DFT results

Crystal, Symmetry, System, Method, Remark, Result, observed
SrBiCuS3, Cmcm, -, PBE+D3(BJ), doubtful, hole conductivity effective mass (directional harmonic mean) 3.272 mₑ, -
K4P3Cl3, No. 8, -, DFT (PBE), -, average of the 4 shortest interatomic distances from the Cl site 3.080 Å, -
Re2Se3Te, No. 156, -, r2SCAN meta-GGA, doubtful: it includes the strain energy of another functional's geometry, formation energy from the elements -0.02 eV atom⁻¹, -
SnSi2CGe2, No. 156, -, DFT (PBEsol), -, min. optical phonon freq. at Γ (imag. as negative) 64.56 cm⁻¹, -
GeSiO4, Cmmm, +2% uniaxial strain along [010], DFT-LDA, -, atomic volume 8.5 Å^3/atom, -
ZrN, P63/mmc, +3% biaxial strain in the (0001) plane, PET-OMAD-S (machine-learned potential), -, atomic volume 12.3 Å^3/atom, unstrained ZrN (Fm-3m): volume 11.99 Å³/atom (diffraction)
Hg3ZnTe4, P-4m2, -, DFT-LDA, -, formation energy from the elements -0.19 eV atom⁻¹, -
hedenbergite (CaFeSi2O6), -, spins ferromagnetic, HSE06 hybrid DFT, -, calculated energy band gap 3.43 eV, -
PbGeCO, No. 156, -, r2SCAN meta-GGA, -, atomic volume 16.5 Å^3/atom, -
La2YTi3O9, No. 164, at 6 GPa, DFT (PBE), -, "near-Fermi-level density of states (DOS, window half-width ≈ 0.4 eV) 0.403 states/eV per atom", -
BeHg2Zn, P21, -1% uniaxial strain along [001], PBE+D3, -, "near-Fermi-level density of states (DOS, window half-width ≈ 0.2 eV) 0.277 states/eV per atom", -
SrTiO3, P4mm, -, DFT (PBE), -, conduction-band effective mass 0.57 mₑ, "SrTiO3 (phase not stated): electron mass 4.9 m_e (5.3e+20 carriers per cm³, 4.2 K, density-of-states, all ellipsoids, n-type hydrogen-reduced, magnetic susceptibility)"
SnPtS2Se2, -, "two-dimensional (2D) nanosheet, +2% uniaxial strain in its plane, at right angles to a shortest lattice vector", DFT (PBEsol), -, calculated smallest direct gap 1.298 eV, -
CdMn4S5, No. 166, -0.75% biaxial strain in the (0001) plane, DFT (PBEsol), doubtful, strain-induced change in total energy 0.777 meV atom⁻¹, -
PtTe, No. 194, -, HSEsol, -, calculated energy band gap 0.00 eV, "PtTe (orthorhombic): band gap 0 eV (a metal, no gap)"
alpha-Si3N4, No. 159, +2.4% uniaxial strain along [11-20], DFT (PBE), -, atomic volume 10.9 Å^3/atom, unstrained Si3N4 (P31c): volume 10.49 Å³/atom (diffraction)